First-principles data

compound & space group & case & method & remark & result & experimental value \\
\hline
monoclinic SrCaPb2Te4 & P2/m, no. 10 & - & HSE06 & - & lattice parameter a 8.007 Å; unit-cell parameter b 4.621 Å; lattice constant c 8.039 Å & - \\
monoclinic ordered Ge0.8125Si0.1875 & Cm, no. 8 & Mn-on-Si substitution (site 2 of 3), substituted fraction x = 1/12 & PBEsol & - & lattice parameter a 6.900 Å; unit-cell parameter b 3.983 Å; lattice constant c 25.98 Å; avg. dopant–NN distance (4 neighbors) 2.398 Å; per-atom volume change ΔV/V0 0.100 % & - \\
rhombohedral Ga3P2As & R3, no. 146 & Sb-on-As substitution (site 1 of 2), substituted fraction x = 1/4 & r2SCAN & - & lattice parameter a 6.783 Å; lattice constant c 19.39 Å; avg. dopant–NN distance (4 neighbors) 2.574 Å; per-atom volume change ΔV/V0 2.071 % & - \\
rhombohedral CuGeAsSe & R3m, no. 160 & - & r2SCAN & - & lattice parameter a 3.949 Å; lattice constant c 19.32 Å; density 5.538 g/cm3; mean nearest-neighbor separation 2.366 Å; separation of the closest pair of atoms 2.361 Å & - \\
h-gallium telluride & - & Fe-on-Ga substitution, substituted fraction x = 1/16 & rVV10 & - & lattice parameter a 4.171 Å; lattice constant c 16.71 Å; avg. dopant–NN distance (4 neighbors) 2.552 Å; per-atom volume change ΔV/V0 -0.646 % & - \\
tetragonal PuCu2Si2 & I4/mmm, no. 139 & Ag-on-Cu substitution, substituted fraction x = 1/10 & PBEsol & not the ground state & lattice parameter a 3.960 Å; lattice constant c 9.951 Å; avg. dopant–NN distance (4 neighbors) 2.471 Å; per-atom volume change ΔV/V0 1.802 % & - \\
monoclinic TaSn3S4Se4 & Pm, no. 6 & - & r2SCAN+D3(BJ) & - & lattice parameter a 6.058 Å; unit-cell parameter b 7.511 Å; lattice constant c 6.470 Å & - \\
hexagonal thallous phosphate & P6_3, no. 173 & Pb-on-Tl substitution, 8.33% Pb-doped & r2SCAN & - & lattice parameter a 8.475 Å; lattice constant c 5.072 Å; avg. dopant–NN distance (3 neighbors) 2.321 Å; per-atom volume change ΔV/V0 -1.398 % & - \\
spinel ZnGa2O4 & Fd-3m & Se substituting for Zn, 1 in 4 & HSE06 & - & lattice parameter a 8.434 Å; avg. dopant–NN distance (4 neighbors) 2.181 Å; per-atom volume change ΔV/V0 3.555 % & - \\
Ta5C2N3 & Cm & Zr substituting for Ta (site 5 of 5), 1 in 15 & r2SCAN & - & lattice parameter a 7.732 Å; unit-cell parameter b 2.993 Å; lattice constant c 10.06 Å; avg. dopant–NN distance (6 neighbors) 2.306 Å; per-atom volume change ΔV/V0 1.042 % & - \\
Y6Ru5Ag & Immm & - & r2SCAN & - & lattice parameter a 4.849 Å; unit-cell parameter b 6.885 Å; lattice constant c 14.46 Å; density 7.887 g/cm3; mean nearest-neighbor separation 2.918 Å; separation of the closest pair of atoms 2.905 Å & - \\
monoclinic Sc3In2Al3N8 & P2/m, no. 10 & - & r2SCAN & - & lattice parameter a 5.348 Å; unit-cell parameter b 6.240 Å; lattice constant c 5.367 Å & - \\
tetragonal NaPrTiO4 & P4/nmm, no. 129 & - & PBEsol & - & lattice parameter a 3.711 Å; lattice constant c 12.90 Å & a = 3.769, c = 12.94 Å \\
rhombohedral antimony triiodide & - & - & r2SCAN+D3(BJ) & - & lattice parameter a 7.446 Å; lattice constant c 20.82 Å & a = 7.505, c = 20.966 Å (rhombohedral, 300 K, hexagonal setting, synchrotron powder XRD) \\
B3 zinc oxide & - & Ta-on-Zn substitution, substituted fraction x = 1/16 & r2SCAN & - & lattice parameter a 4.638 Å; avg. dopant–NN distance (4 neighbors) 1.872 Å; per-atom volume change ΔV/V0 5.750 % & - \\
Mg2CrCo3S8 & R-3m & - & r2SCAN & not the ground state & lattice parameter a 6.967 Å; lattice constant c 17.15 Å & - \\
trigonal ZrMoSe3Te & P3m1, no. 156 & Cl-on-Se substitution (site 2 of 3), substituted fraction x = 1/12 & r2SCAN+rVV10 & - & lattice parameter a 3.541 Å; lattice constant c 13.31 Å; avg. dopant–NN distance (3 neighbors) 2.559 Å; per-atom volume change ΔV/V0 0.147 % & - \\
tetragonal MgAl2Se4 & I-4, no. 82 & As-on-Se substitution, substituted fraction x = 1/20 & r2SCAN & - & lattice parameter a 5.781 Å; lattice constant c 10.78 Å; avg. dopant–NN distance (3 neighbors) 2.481 Å; per-atom volume change ΔV/V0 0.595 % & - \\
monoclinic Mg3Al2Cd16Te21 & Cm, no. 8 & two solute atoms far from each other & r2SCAN & - & lattice parameter a 8.020 Å; unit-cell parameter b 13.96 Å; lattice constant c 26.38 Å; d_min(Al–Al) 7.864 Å & - \\
cuprite copper(I) oxide & - & - & r2SCAN & - & lattice parameter a 4.258 Å & a = 4.27 Å (cuprite, 299 K) \\
monoclinic FeCo4Ni8 & C2/m, no. 12 & - & PBEsol & - & lattice parameter a 7.790 Å; unit-cell parameter b 3.457 Å; lattice constant c 10.12 Å; density 9.303 g/cm3; mean nearest-neighbor separation 2.436 Å; conventional unit-cell parameter β 94.75 ° & - \\
PdIn & Pm-3m & Y substituting for In, 1 in 16 & r2SCAN & - & lattice parameter a 3.282 Å; avg. dopant–NN distance (8 neighbors) 2.902 Å; per-atom volume change ΔV/V0 1.317 % & - \\
monoclinic Be2Ge2PAs3 & C2, no. 5 & - & r2SCAN & - & lattice parameter a 11.98 Å; unit-cell parameter b 5.350 Å; lattice constant c 5.342 Å; conventional unit-cell parameter β 116.4 ° & - \\
monoclinic In3GaAl2As6 & Cm, no. 8 & - & r2SCAN & - & lattice parameter a 13.80 Å; unit-cell parameter b 4.156 Å; lattice constant c 11.79 Å & - \\
Rh3Mg2In & P4/mmm & - & r2SCAN & - & lattice parameter a 3.137 Å; lattice constant c 9.347 Å; density 8.525 g/cm3; mean nearest-neighbor separation 2.702 Å; mean bond length at the In site for 8-fold coordination 2.736 Å & - \\
Sn12Ge29As & Cm & - & r2SCAN & - & lattice parameter a 7.301 Å; unit-cell parameter b 12.62 Å; lattice constant c 24.25 Å & - \\
orthorhombic TiCoSn & Pnma, no. 62 & Cd-on-Sn substitution, substituted fraction x = 1/8 & r2SCAN & - & lattice parameter a 8.302 Å; unit-cell parameter b 4.091 Å; lattice constant c 5.934 Å; avg. dopant–NN distance (10 neighbors) 2.830 Å; per-atom volume change ΔV/V0 -0.236 % & - \\
orthorhombic Ga6AlSb7 & Imm2, no. 44 & Zn-on-Ga substitution (site 2 of 3), substituted fraction x = 1/12 & r2SCAN & - & lattice parameter a 4.332 Å; unit-cell parameter b 30.42 Å; lattice constant c 6.120 Å; avg. dopant–NN distance (4 neighbors) 2.619 Å; per-atom volume change ΔV/V0 -0.388 % & - \\
orthorhombic LaAuSTe & Pbcm, no. 57 & - & r2SCAN & - & lattice parameter a 6.549 Å; unit-cell parameter b 7.749 Å; lattice constant c 8.096 Å & - \\
trigonal Au3Ag9Sn4 & P3m1, no. 156 & Pd-on-Ag substitution (site 4 of 9), 2.78% Pd-doped & r2SCAN & - & lattice parameter a 3.068 Å; lattice constant c 38.18 Å; avg. dopant–NN distance (12 neighbors) 2.977 Å; per-atom volume change ΔV/V0 -0.359 % & - \\
Sc5HfN4 & - & (100)-oriented slab, thickness: approx. 13 Å, indexing: ordered cell & PBEsol & - & lattice parameter a 3.181 Å; unit-cell parameter b 6.398 Å; mean nearest-neighbor separation 2.185 Å; thickness between the outermost atoms 11.18 Å & - \\
cubic MoAl & Fd-3m, no. 227 & - & r2SCAN & - & lattice parameter a 6.199 Å; density 6.856 g/cm3; mean nearest-neighbor separation 2.684 Å; separation of the closest pair of atoms 2.684 Å & - \\